First-principles data

scheelite strontium tungstate (I41/a), [110] axis strained uniaxially by -1.5%; HSE06; calculated E_g^dir 6.066 eV; strain energy 1.206 meV atom⁻¹; applied uniaxial stress (σ > 0 for tension) -1.586 GPa
C16H8F2N2S2 (P21/c); r2SCAN+D3(BJ); conduction-band effective mass 2.36 m_0
CaSb (P63/mmc), +3% biaxial strain in the (0001) plane; PET-OMat-S (machine-learned potential); strain energy 13.24 meV atom⁻¹; average in-plane stress (tensile positive) 1.206 GPa
TiSSe, sheet, +4% uniaxial strain in its plane, at right angles to a shortest lattice vector; GFN1-xTB (tight binding) (remark: doubtful: the gap is so narrow that the bands may be crossed or inverted); calculated E_g^dir 0.034 eV
ErKO2 (R-3m), [0001] axis strained uniaxially by -0.8%; PET-OMat-S (machine-learned potential); mean atomic volume 15.9 Å³/atom; vs experiment: unstrained ErKO2 (R-3m): volume = 15.78 Å³/atom (diffraction)
InRhRuHf (P4/nmm); PBEsol; mean atomic volume 16.2 Å³/atom
AgLi2Sr (Cmcm); SOGGA; E_form -0.10 eV atom⁻¹
C16H16N2Te4 (P-1); HISS; conduction-band effective mass 1.21 m_0
Ga3SbAs4 (P3m1); LDA; E_form -0.09 eV atom⁻¹
ZrTiSe4 (P2/m); r2SCAN+rVV10 (remark: doubtful: the gap is so narrow that the bands may be crossed or inverted); calculated E_g^dir 0.246 eV
AlAu3Sr2Ge4 (P-4m2), [001] axis strained uniaxially by +0.8%; PBEsol; density of states within about 0.2 eV of the Fermi energy 0.303 states/eV per atom; strain energy 0.220 meV atom⁻¹; applied uniaxial stress (σ > 0 for tension) 0.405 GPa
Mg4GaSn5 (P4/mmm), +3% uniaxial strain along [110]; MS-PBEl; density of states within about 0.2 eV of the Fermi energy 0.427 states/eV per atom; strain energy 2.204 meV atom⁻¹; applied uniaxial stress (σ > 0 for tension) 0.947 GPa
Mn4P3 (C2/m); PET-OMat-S (machine-learned potential); softest optical mode frequency at q = 0 (negative if unstable) 97.07 cm^-1
Hg2Cd2MgS5 (R3m), P = 4 GPa; r2SCAN; direction-averaged hole mass m_h (harmonic mean) 0.305 m_0
Au2ScYSi2 (P3m1), P = 8 GPa; mBEEF; mean atomic volume 17.7 Å³/atom
Sn2Ag2Ca3As4 (P-3m1), (0001) biaxial strain, ε_∥ = +1%, ε_⊥ = 0; HSE06; calculated electronic band gap 0.00 eV